Calculated properties

When K2Ag2SeTe in P4mm, #99 (+1% biaxial strain in the (001) plane) is calculated with PET-OMat-S (machine-learned potential) (remark: without LO-TO splitting), the highest zone-center phonon frequency is 126 cm-1.

We ran rev-vdW-DF2 on Sn2Ge2SSe3 in Pm (+5.4% shear strain between [010] and [001]) and found that its hole mass (harmonic mean over directions) is 0.369 m_e, its energy relative to the unstrained cell is 2.765 meV/atom and its shear stress is 0.666 GPa.

When Y3ScO6 in Cmc2_1, #36 is calculated with r2SCAN, the volume is 14 Å³/atom.

We ran PET-MAD-S 1.6 (machine-learned potential) on TaVS5 in Pm, #6 and found that its lowest optical phonon at the zone centre (negative if imaginary) is 31.47 cm⁻¹.

When Rb4V2O7 in C2/m, #12 is calculated with r2SCAN, the net magnetic moment is 0.0 μB/atom.

We ran PBE on T′-La438 (-1% biaxial strain in the (001) plane) and found that its lattice constant a is 3.926 Å, its lattice constant c is 26.50 Å, its density is 6.988 g/cm³, its mean distance to the nearest neighbour is 2.143 Å, its shortest distance from La to its first shell of neighbours is 2.355 Å and its longest distance from La to its first shell of neighbours is 2.630 Å. Experimentally, unstrained La4Ni3O8 (I4/mmm) has a = 3.971, c = 26.106 Å (diffraction).

We ran LDA on Hf5CN4 in R-3m (+1.5% biaxial strain in the (0001) plane) and found that its density of states within about 0.2 eV of the Fermi level is 0.273 states/eV per atom, its energy relative to the unstrained cell is 7.908 meV/atom and its mean in-plane stress, positive in tension is 7.916 GPa.

When Sr2IrMnO6 in P2_1/c, #14 is calculated with r2SCAN, the net magnetic moment is 0.2 μB/atom.

We ran TPSS on GeSi2C2Sn in Imm2, #44 (remark: doubtful: it includes the strain energy of another functional's geometry) and found that its formation energy is 0.1 eV/atom.

We ran r2SCAN on Mg3SeTe2 in C222 and found that its density is 4.075 g/cm³, its mean distance to the nearest neighbour is 2.727 Å, its lattice constant a is 4.398 Å, its lattice constant b is 7.348 Å, its lattice constant c is 10.27 Å and its mean distance from the Mg site to its 4 nearest neighbours is 2.757 Å.

When Cs2PdF4 in I4/mmm is calculated with MACE-MPA-0 (machine-learned potential), the volume is 21 Å³/atom.

We ran PBE on In2Ga3P5 in C2 (on the lattice of In2Ga3As5) and found that its computed band gap is 0.2 eV. Measurements on Ga0.6In0.4P (alloy, F-43m) find an optical gap of 1.85 eV (approximate, 3.5-4 nm film made by ion implantation on GaP(111), optical absorption).